First-principles data

Crystal  Space group  Functional  Bulk modulus B_0 [GPa]  experiment
NbNiSi  Imma  PBEsol  232  -
LiNbO3-type magnesium titanate  R3c, rhombohedral  rigid-ion Morse (force field)  195  MgTiO3 (R-3): bulk modulus 161 GPa (single crystal, high-pressure single-crystal X-ray diffraction)